ZrNb3O6 (R-3) was studied in PBE, where its volume equals 14.3 Å³ per atom. Within r²SCAN, CsTaCl<sub>6</sub> (P4<sub>2</sub>/mcm) is found to have a volume of 35.2 Å³ per atom. Within r²SCAN, CeOs<sub>2</sub>Si<sub>2</sub> (I4/mmm) is found to have a volume of 17.2 Å³ per atom. Within PBEsol, RbPbCl<sub>3</sub> (Pnma) is found to have a volume of 32.6 Å³ per atom. PdSeS (P3m1) was studied in r2SCAN+rVV10, where its volume equals 18.6 Å³ per atom. Within r2SCAN+rVV10, NbIrSi (F-43m) is found to have a volume of 17.2 Å³ per atom. When NbIrSi (Pnma) is measured, the volume is 14.76 Å³/atom (diffraction). Within r²SCAN, CuTa<sub>3</sub>Se<sub>6</sub> (P-62m) is found to have a volume of 24.1 Å³ per atom. LiSbO<sub>3</sub> (Pnna) was studied in HSE06, where its volume equals 10.8 Å³ per atom. As measured, it has a volume of 10.78 Å³/atom (diffraction).